{"compound": "RuCo", "space_group": "R-3m", "system": "with the lattice vectors of CoFe", "method": "r²SCAN", "magnetic moment [Bohr magnetons per atom]": 0.63}
{"compound": "TiYO3", "space_group": "P3m1", "system": "at 10 GPa", "method": "LDA", "D(E) averaged from about 0.2 eV below to about 0.2 eV above EF [states/eV per atom]": 0.461, "DOS spin polarization near EF [%]": 74.51, "largest on-site spin moment [μ_B]": 0.937, "expt.": "TiYO3 (Pnma): ordered moment 0.753 μB (for Ti, the component along the 7.6 Å axis, at 2 K, by neutron diffraction, on a powder)"}
{"compound": "PbYPTe", "space_group": "P4/mmm", "method": "vdW-DF-cx", "enthalpy of formation [eV/atom]": -0.78}
{"compound": "ordered InP0.5Sb0.5", "space_group": "R3m", "system": "at p = 8 GPa", "method": "LDA", "frequency of the lowest Γ-point optical mode (negative values denote imaginary frequencies) [cm^-1]": 18.92}
{"compound": "Hf2PbBaO6", "space_group": "P4/mmm", "system": "-3% equibiaxial strain in (001)", "method": "HSE06@PBE", "theoretical energy gap [eV]": 4.72}
{"compound": "CuLi4AsF3", "space_group": "P6/mmm", "method": "PBEsol+D3", "D(E) averaged from about 0.2 eV below to about 0.2 eV above EF [states/eV per atom]": 0.442}
{"compound": "GaInNSb", "space_group": "P3m1", "system": "+2% equibiaxial strain in (0001)", "method": "GGA-PBE", "theoretical energy gap [eV]": 0.00}
{"compound": "HfNiLiO4", "space_group": "Cmcm", "method": "r²SCAN", "largest on-site spin moment [μ_B]": 1.030}